Computed values

Compound  Symmetry  Case  observed  Method  Remark  Bulk modulus [GPa]
B₃N₂As  R32  -  -  rVV10  -  57
Ca₇Bi₃O₂  I4/mmm  -  -  HSE06 hybrid DFT  -  43
CdSnZn2Te4  Ama2  -  -  SevenNet-l3i5 (machine-learned potential)  -  31
MnFe2Pt2Co5  P4/mmm  -  -  MACE-MPA-0 (machine-learned potential)  -  179
Hg₂Zn₅Te₇  I4̄m2  -  -  MACE-MPA-0+D3(BJ) (machine-learned potential)  -  49
Ba₄NiAsO₈  Cmmm  -  -  SevenNet-0 (machine-learned potential)  -  79
Ag₂SnCl₆  R3̄  -  -  rev-vdW-DF2  -  19
TeOCl₄  I4/m  lattice fixed to that of WOCl₄  -  r2SCAN+rVV10  -  26
inverse Heusler Mn₂CoSi  -  -  -  MACE-MPA-0 (machine-learned potential)  -  171
Sc₄RhCo₃  P4/mmm  -  -  SevenNet-l3i5 (machine-learned potential)  -  136
MgCdHg2S4  Pmm2  -  -  DFT (PBEsol)  -  60
Nb6C3N  R3  -  -  PET-MAD-S 1.6 (machine-learned potential)  -  225
CrMnIrNi  Pmmm  -  -  DFT (PBEsol)  not the ground state; doubtful  308
Zn₅Cu  P4/mmm  -  -  MACE-MPA-0 (machine-learned potential)  doubtful: the cell is unstable against strain in DFT  73
Cu5RuAl6  Cmmm  -  -  r2SCAN meta-GGA  -  150
ordered Cd₀.₂₅Hg₀.₅Zn₀.₂₅S  Ama2  -  -  Stillinger-Weber (force field)  -  67
Ge4SiC5  Cm  -  -  MACE-MPA-0 (machine-learned potential)  -  166
ordered V₃Sn₀.₅Si₀.₂₅Ge₀.₂₅  Fm3̄  -  -  PET-OMat-S (machine-learned potential)  -  152
MgAl2SnO6  P-3m1  -  -  rev-vdW-DF2  -  88
Hg₂CdSeTe₂  P3m1  -  -  PET-MAD-S 1.6 (machine-learned potential)  -  41
Cd4SnS4Te  R3m  -  -  MACE-MPA-0 (machine-learned potential)  -  58
ordered In₀.₂Al₀.₈P₀.₂As₀.₈  Imm2  -  -  r2SCAN meta-GGA  -  75
HfZrRuCo  F4̄3m  -  -  HSE06 hybrid DFT  -  166
TlBiS₂ (thallium bismuth sulfide)  R3m  -  TlBiS2 (R-3m): bulk modulus = 37.6 GPa  r2SCAN meta-GGA  -  39